crystal & symmetry & case & functional & remark & result & observed \\
\hline
ZrPtP$_2$Cl$_2$ & Pm & +0.5% [100] uniaxial strain & PBE+D3(BJ) & - & length of lattice vector a 4.473 angstrom; b-axis length 3.919 angstrom; c-axis length 7.121 angstrom; density ρ 5.584 g/cm^3; average nearest-neighbor distance 2.391 angstrom; d$_{min}$(P–first shell) 2.287 angstrom & - \\
CuFeSe$_2$O$_8$ & C2/m & - & PBE+U & - & length of lattice vector a 8.271 angstrom; b-axis length 5.602 angstrom; c-axis length 6.797 angstrom; β (conventional cell) 92.60 degrees & - \\
CoPd3Si4 & Pm & at 8 GPa & DFT-PBE & - & length of lattice vector a 5.484 angstrom; b-axis length 3.274 angstrom; c-axis length 6.040 angstrom; density ρ 7.511 g/cm^3; average nearest-neighbor distance 2.351 angstrom; average of the 10 shortest interatomic distances from the Pd site 2.622 angstrom & - \\
In$_2$GaPAs$_2$ & P$\bar{4}$m2 & -1% (001) biaxial strain & DFT-PBEsol & - & length of lattice vector a 4.103 angstrom; c-axis length 17.88 angstrom; density ρ 5.297 g/cm^3; average nearest-neighbor distance 2.506 angstrom; d$_{min}$(Ga–first shell) 2.413 angstrom; d$_{max}$ from Ga to its first coordination shell 2.467 angstrom & - \\
Au-Ga compound AuGa$_3$ & Amm2 & - & DFT-PBEsol & - & length of lattice vector a 5.971 angstrom; b-axis length 2.862 angstrom; c-axis length 8.214 angstrom; density ρ 9.609 g/cm^3; average nearest-neighbor distance 2.673 angstrom; minimum distance from Au to any other atom 2.666 angstrom & - \\
PbMgSSe & Pmm2 & - & DFT-PBE & - & length of lattice vector a 4.229 angstrom; b-axis length 5.652 angstrom; c-axis length 4.442 angstrom; density ρ 5.357 g/cm^3; average nearest-neighbor distance 2.671 angstrom & - \\
rhombohedral CsGeI$_3$ & - & +1% (11$\bar{2}$0) biaxial strain & DFT-PBEsol & - & length of lattice vector a 8.318 angstrom; c-axis length 10.61 angstrom; density ρ 4.633 g/cm^3; average nearest-neighbor distance 3.032 angstrom; d$_{min}$(I–first shell) 2.761 angstrom; d$_{max}$ from I to its first coordination shell 2.766 angstrom & unstrained CsGeI3 (R3m): a = 8.358, c = 10.61 Å (293 K, diffraction) \\
B2 MgAg & Pm$\bar{3}$m & - & DFT-PBEsol & - & length of lattice vector a 3.284 angstrom; density ρ 6.196 g/cm^3; average nearest-neighbor distance 2.844 angstrom & a = 3.287 Å (CsCl type (B2)), density = 6.089 g/cm³ (beta', single crystal, 150 K) \\
TiSO$_5$ & Pnma & - & DFT-PBEsol & - & length of lattice vector a 11.11 angstrom; b-axis length 5.255 angstrom; c-axis length 6.589 angstrom; density ρ 2.762 g/cm^3; average nearest-neighbor distance 1.561 angstrom; d$_{min}$(Ti–first shell) 1.787 angstrom & a = 10.953, b = 5.152, c = 6.426 Å (298 K, diffraction, on the paper's own axes); TiSO5 (orthorhombic, Pmn21): density = 2.96 g/cm³ \\
In2GaAlS6 & P-6m2 & at 2 GPa & DFT-PBE & - & length of lattice vector a 3.963 angstrom; c-axis length 15.37 angstrom; density ρ 4.120 g/cm^3; average nearest-neighbor distance 2.439 angstrom; d$_{min}$(Ga–first shell) 2.288 angstrom; d$_{max}$ from Ga to its first coordination shell 2.515 angstrom & - \\
2H-WSe$_2$ & - & +2% [1$\bar{1}$00] uniaxial strain & PBE+D3(BJ) & - & length of lattice vector a 3.327 angstrom; c-axis length 12.75 angstrom; density ρ 9.396 g/cm^3; average nearest-neighbor distance 2.536 angstrom; d$_{min}$(Se–first shell) 2.536 angstrom; d$_{max}$ from Se to its first coordination shell 2.551 angstrom & unstrained WSe2 (P63/mmc): a = 3.286 Å (synchrotron powder XRD); unstrained WSe2 (hexagonal, P63/mmc): density = 9 g/cm³ \\
GeSSe & P3m1 & - & PBE+D3(BJ) & - & length of lattice vector a 3.512 angstrom; c-axis length 5.841 angstrom; density ρ 4.889 g/cm^3; average nearest-neighbor distance 2.481 angstrom & GeSSe (α): density = 4 g/cm³ \\
Ni-Sn-Bi compound Ni$_3$Sn$_2$Bi$_2$ & Cm & - & DFT-PBEsol & - & length of lattice vector a 12.44 angstrom; b-axis length 4.105 angstrom; c-axis length 5.375 angstrom; density ρ 10.41 g/cm^3; average nearest-neighbor distance 2.619 angstrom; β (conventional cell) 105.0 degrees & - \\
magnesium tin oxide MgSnO$_2$ & Amm2 & - & rev-vdW-DF2 & - & length of lattice vector a 3.133 angstrom; b-axis length 3.199 angstrom; c-axis length 11.11 angstrom; density ρ 5.219 g/cm^3; average nearest-neighbor distance 2.115 angstrom & - \\
Mg4Ge2SnSiN8 & P1 & - & DFT-PBE & - & length of lattice vector a 5.233 angstrom; b-axis length 5.590 angstrom; c-axis length 6.709 angstrom; density ρ 4.242 g/cm^3; average nearest-neighbor distance 1.904 angstrom & - \\
Li-Rh compound LiRh & P$\bar{6}$m2 & - & DFT-PBEsol & - & length of lattice vector a 2.636 angstrom; c-axis length 4.355 angstrom; density ρ 6.963 g/cm^3; average nearest-neighbor distance 2.636 angstrom; d$_{min}$(Rh–first shell) 2.636 angstrom; d$_{max}$ from Rh to its first coordination shell 2.656 angstrom & a = 2.649, c = 4.359 Å (LiRh type) \\
Zn$_2$Cd$_4$SeTe$_5$ & Pmm2 & +1.6% (010) biaxial strain & DFT (r2SCAN) & - & length of lattice vector a 4.543 angstrom; b-axis length 4.416 angstrom; c-axis length 19.41 angstrom; density ρ 5.533 g/cm^3; average nearest-neighbor distance 2.725 angstrom; d$_{min}$(Cd–first shell) 2.694 angstrom & - \\
TaNb$_3$As$_2$P$_2$ & Cm & -0.5% (001) biaxial strain & DFT-PBEsol & - & length of lattice vector a 11.87 angstrom; b-axis length 3.348 angstrom; c-axis length 6.812 angstrom; density ρ 8.586 g/cm^3; average nearest-neighbor distance 2.532 angstrom; d$_{min}$(P–first shell) 2.506 angstrom & - \\
SrCaTi2O6 & Cmmm & - & DFT (r2SCAN) & - & length of lattice vector a 7.660 angstrom; b-axis length 7.747 angstrom; c-axis length 3.909 angstrom; density ρ 4.573 g/cm^3; average nearest-neighbor distance 2.066 angstrom; d$_{min}$(O–first shell) 1.936 angstrom & - \\
As$_2$Se$_3$ & C2/m & -1% (100) biaxial strain & PBE+D3(BJ) & - & length of lattice vector a 13.32 angstrom; b-axis length 3.710 angstrom; c-axis length 9.188 angstrom; density ρ 5.683 g/cm^3; average nearest-neighbor distance 2.534 angstrom; d$_{min}$(Se–first shell) 2.461 angstrom & As2Se3 (C2/m): a = 13.37, b = 3.73, c = 9.31 Å (powder, diffraction, on the paper's own axes); unstrained As2Se3 (amorphous): density = 4.6 g/cm³ \\
Mn2OSe & P-6m2 & at 6 GPa & DFT-PBE & doubtful & length of lattice vector a 3.634 angstrom; c-axis length 17.02 angstrom; density ρ 5.241 g/cm^3; average nearest-neighbor distance 2.192 angstrom; average Mn-site bond length (first coordination sphere) 2.245 angstrom & - \\
tantalum niobium carbide TaNbC$_2$ & Cm & - & DFT-PBEsol & - & length of lattice vector a 16.33 angstrom; b-axis length 3.141 angstrom; c-axis length 5.446 angstrom; density ρ 11.26 g/cm^3; average nearest-neighbor distance 2.213 angstrom; β (conventional cell) 109.4 degrees & - \\
Sn5Ge6Si3 & R3m & -1% biaxial strain in the (0001) plane & DFT-PBEsol & - & length of lattice vector a 4.159 angstrom; c-axis length 72.29 angstrom; density ρ 5.122 g/cm^3; average nearest-neighbor distance 2.503 angstrom; d$_{min}$(Sn–first shell) 2.563 angstrom; d$_{max}$ from Sn to its first coordination shell 2.822 angstrom & - \\
Al$_2$LuO$_6$Y & P$\bar{3}$m1, no. 164 & biaxially strained by -1.2% in the (0001) plane & DFT-PBEsol & - & length of lattice vector a 3.357 angstrom; c-axis length 11.52 angstrom; density ρ 6.114 g/cm^3; average nearest-neighbor distance 1.925 angstrom; d$_{min}$(Lu–first shell) 2.188 angstrom; d$_{max}$ from Lu to its first coordination shell 2.188 angstrom & - \\
cadmium manganese zinc selenide CdMn$_2$ZnSe$_4$ & Pm & +1.5% (100) biaxial strain & DFT-PBE & - & length of lattice vector a 7.111 angstrom; b-axis length 4.241 angstrom; c-axis length 7.351 angstrom; density ρ 4.807 g/cm^3; average nearest-neighbor distance 2.525 angstrom; d$_{min}$(Se–first shell) 2.473 angstrom & - \\
ScCrBC & Pmmn & - & DFT-PBE & - & length of lattice vector a 3.277 angstrom; b-axis length 9.367 angstrom; c-axis length 5.680 angstrom & - \\
Tl$_3$Al$_3$P$_3$SbAs$_2$ & P31m & at 2 GPa & DFT-PBEsol & - & length of lattice vector a 7.154 angstrom; c-axis length 6.772 angstrom; density ρ 5.856 g/cm^3; average nearest-neighbor distance 2.445 angstrom; d$_{min}$(P–first shell) 2.352 angstrom; d$_{max}$ from P to its first coordination shell 2.558 angstrom & - \\
AgMnBO$_3$ & C2/c & - & PBE+U & - & length of lattice vector a 5.696 angstrom; b-axis length 9.557 angstrom; c-axis length 10.77 angstrom; β (conventional cell) 93.40 degrees & - \\
titanium niobium vanadium nitride TiNbVN$_3$ & Imm2 & - & DFT (r2SCAN) & - & length of lattice vector a 2.995 angstrom; b-axis length 4.261 angstrom; c-axis length 9.110 angstrom; density ρ 6.676 g/cm^3; average nearest-neighbor distance 2.090 angstrom; d$_{min}$(Ti–first shell) 2.046 angstrom & - \\
Pd-Ag-Sn compound Pd$_3$Ag$_3$Sn$_2$ & Pmm2 & -0.8% (100) biaxial strain & DFT (r2SCAN) & - & length of lattice vector a 4.741 angstrom; b-axis length 5.812 angstrom; c-axis length 4.974 angstrom; density ρ 10.66 g/cm^3; average nearest-neighbor distance 2.818 angstrom; d$_{min}$(Ag–first shell) 2.790 angstrom & - \\
SmSI-type HfNCl & - & +1.5% (0001) biaxial strain & PBE+D3(BJ) & - & length of lattice vector a 3.618 angstrom; c-axis length 27.25 angstrom; density ρ 7.352 g/cm^3; average nearest-neighbor distance 2.336 angstrom; d$_{min}$(Cl–first shell) 2.744 angstrom; d$_{max}$ from Cl to its first coordination shell 3.038 angstrom & unstrained HfNCl (R-3m): a = 3.577, c = 27.711 Å (single crystal, single-crystal X-ray diffraction) \\
scandium indium gallium oxide ScIn$_2$GaO$_6$ & R3 & +2% (0001) biaxial strain & DFT-PBE & - & length of lattice vector a 5.515 angstrom; c-axis length 14.13 angstrom; density ρ 5.896 g/cm^3; average nearest-neighbor distance 2.091 angstrom; d$_{min}$(In–first shell) 2.149 angstrom; d$_{max}$ from In to its first coordination shell 2.341 angstrom & - \\